* rutile GeO2 [P42/mnm], +3% biaxial strain in the (001) plane: DFT (PBE) volume 10.2 Å³/atom [experiment: unstrained GeO2 (P42/mnm): volume 9.22 Å³/atom (diffraction)]
* trigonal Al<sub>3</sub>AsSb<sub>2</sub> [P3m1], under uniaxial strain of +1.5% in the [0001] direction: PET-OMAD-S (machine-learned potential) volume 27.2 Å³/atom
* 2H-SnS<sub>2</sub> [P-3m1], P = 3 GPa: PET-OMat-S+D3(BJ) (machine-learned potential) volume 20.8 Å³/atom
* tetragonal HfTi<sub>2</sub>C<sub>3</sub> [I4/mmm]: DFT (PBEsol) volume 10.8 Å³/atom
* vacancy-ordered double perovskite Cs<sub>2</sub>TeBr<sub>6</sub>: DFT (PBEsol) volume 35.7 Å³/atom [experiment: volume 35.71 Å³/atom (diffraction)]
* trigonal Cu<sub>2</sub>Al<sub>3</sub> [P-3m1]: EAM (force field) volume 16.0 Å³/atom
* ZnAl2O4 spinel [Fd-3m]: DFT (PBEsol) volume 9.5 Å³/atom [experiment: volume 9.44 Å³/atom (diffraction)]
* tetragonal AgAl<sub>4</sub> [I4/m]: DFT (PBEsol) volume 16.4 Å³/atom
* alpha-Ti [P6<sub>3</sub>/mmc], P = 15 GPa: PET-OMAD-S (machine-learned potential) volume 14.9 Å³/atom [experiment: Ti (P63/mmc) at ambient pressure: volume 17.66 Å³/atom (diffraction)]
* cubic Pt [Fm-3m]: DFT (PBE) volume 15.6 Å³/atom [experiment: volume 15.09 Å³/atom (diffraction)]
* PtCu3 [Pm-3m], at 1.5 GPa: MEAM (force field) volume 12.6 Å³/atom
* tetragonal InAlP<sub>2</sub> [P-4m2], under uniaxial strain of -0.8% in the [110] direction: GFN1-xTB (tight binding) volume 23.7 Å³/atom
* cubic TaNb<sub>3</sub>C<sub>4</sub> [Pm-3m]: DFT (PBEsol) volume 11.0 Å³/atom
* face-centered cubic Ag: DFT (r2SCAN) volume 17.3 Å³/atom [experiment: volume 17.05 Å³/atom (293 K, diffraction)]
* cubic IrRh<sub>3</sub>Al<sub>4</sub> [Im-3m]: DFT (PBE) volume 13.6 Å³/atom
* hcp Zn, P = 4 GPa: DFT (r2SCAN) volume 13.9 Å³/atom [experiment: Zn (P63/mmc) at ambient pressure: volume 15.21 Å³/atom (diffraction)]
* trigonal MgCdS<sub>2</sub> [P3m1], under uniaxial strain of +3% in the [0001] direction: DFT (PBEsol) volume 23.9 Å³/atom
* cubic TiSiO<sub>4</sub> [F-43m]: DFT (r2SCAN) volume 20.5 Å³/atom
* tetragonal Cs<sub>2</sub>IBr [P4/mmm]: DFT (PBEsol) volume 42.4 Å³/atom
* RbIn [Fd-3m]: DFT (PBEsol) volume 33.8 Å³/atom
* rock-salt CaS [Fm-3m]: AM05 volume 22.7 Å³/atom [experiment: volume 23.03 Å³/atom (diffraction)]
* tetragonal Sc<sub>2</sub>AlN<sub>3</sub> [I4/mmm], under uniaxial strain of +3% in the [001] direction: DFT (PBEsol) volume 10.5 Å³/atom
* hexagonal LiO [P6<sub>3</sub>/mmc]: PET-MAD-S 1.6+D3(BJ) (machine-learned potential) volume 7.7 Å³/atom [experiment: volume 8.37 Å³/atom (diffraction)]
* Cu3Au-type HfRh<sub>3</sub>: PET-OMAD-S (machine-learned potential) volume 14.7 Å³/atom [experiment: volume 14.96 Å³/atom (diffraction)]